Simulation summary

Q: What does LDA give for Mg₃Zn₂O₅ in R3̄m (uniaxial [0001] strain of -1.5%)?
A: The hole mass (harmonic mean over directions) is 1.174 m_e.

Q: What does PBEsol give for Li₂TaNbO₆ in R3 (uniaxial [0001] strain of +1%)?
A: The hole mass (harmonic mean over directions) is 1.931 m_e, the energy relative to the unstrained cell is 0.612 meV/atom and the uniaxial stress, positive in tension is 2.120 GPa.

Q: What does vdW-DF2 give for Ga₂Al₂SnO₈ in C2/m (+2% (001) biaxial strain, out-of-plane dimension fixed) (remark: doubtful)?
A: The hole mass (harmonic mean over directions) is 3.342 m_e.

Q: What does PBE+D3(BJ) give for InGa₃Se₄ in P3m1?
A: The hole mass (harmonic mean over directions) is 0.177 m_e, the shear modulus (Hill average) is 18.34 GPa, the Young's modulus (Hill average) is 45.63 GPa, the elastic constant C11 is 83.37 GPa and the elastic constant C12 is 23.82 GPa.

Q: What does LAK give for Y₄O₄SeTe in C2/m?
A: The hole mass (harmonic mean over directions) is 0.452 m_e.

Task: estimate the r2SCAN result for Na4SeSO8 in F222 (-3.6% uniaxial strain along [100], other dimensions held) (remark: doubtful).
Answer: hole mass (harmonic mean over directions) 4.353 m_e

In experiments on MgCr2O4 (I41/amd), the ordered moment is 1.94 μB (for Cr, neutron diffraction).
Task: estimate the LDA result for MgCr2O4 in I41/amd.
Answer: hole mass (harmonic mean over directions) 2.261 m_e and largest spin moment on one atom 2.925 μB

Q: What does GLLB-SC give for ZnCdSeTe in Pmm2 (-2% uniaxial strain along [010])?
A: The hole mass (harmonic mean over directions) is 0.230 m_e.